formula & space group & case & functional & result \\
\hline
tetragonal Ir$_{2}$KP$_{2}$ & I4/mmm & - & r2SCAN+rVV10 & density 8.14 g/cm³; energy above competing phases -86 meV/atom; cohesive energy 5.35 eV/atom; states at Fermi level 0.22 per eV per atom \\
monoclinic As$_{4}$CsFO$_{6}$(001) surface & C2/m & - & r2SCAN+rVV10 & semilocal ionisation energy 5.65 eV; semilocal electron affinity 2.15 eV \\
orthorhombic GaO$_{12}$Ti$_{4}$V & Cmm2 & - & r2SCAN+rVV10 & magnetic moment 0.0 μB/atom \\
tetragonal BeTe$_{2}$Tl$_{2}$ & P$\bar{4}$m2 & - & r2SCAN+rVV10 & volume 29 Å³/atom \\
monoclinic GePRh & P2$_{1}$/c & - & r2SCAN & density 7.26 g/cm³; energy above competing phases 54 meV/atom; cohesive energy 4.74 eV/atom; states at Fermi level 0.21 per eV per atom \\
orthorhombic Ge$_{2}$N$_{3}$Na & Cmc2$_{1}$ & - & r2SCAN & density 4.78 g/cm³; cohesive energy 4.21 eV/atom \\
rhombohedral Cl$_{3}$LiPb & R3c & - & r2SCAN+rVV10 & depth of the self-trapped hole's level 1.50 eV; hole self-trapping energy 0.59 eV \\
trigonal Cu$_{2}$LiP & P$\bar{3}$m1 & - & r2SCAN & formation energy -0.3 eV/atom \\
rhombohedral GaO$_{2}$Tl & R32 & - & r2SCAN & formation energy -1.6 eV/atom \\
GaN: the GaN(10−10) surface with 1 O and 3 H added, structure 100ea5 & - & - & PBEsol & energy from the start 0.11 eV \\
rhombohedral Ga$_{7}$Pd$_{5}$ & R$\bar{3}$m & pH: 7 & a Pourbaix diagram (r2SCAN, with tabulated energies of ions and oxides) & driving force to decompose in water at pH 7 and 0 V 0.43 eV per atom; share of its atoms other than O and H that dissolve or leave as gas at pH 7 and 0 V 0.0 %; volume of the solids with oxygen that it turns into at pH 7 and 0 V, over its own 0.6 \\
orthorhombic Ge$_{2}$S$_{6}$Sn & Ccce & - & HSE06 & computed band gap 2.0 eV \\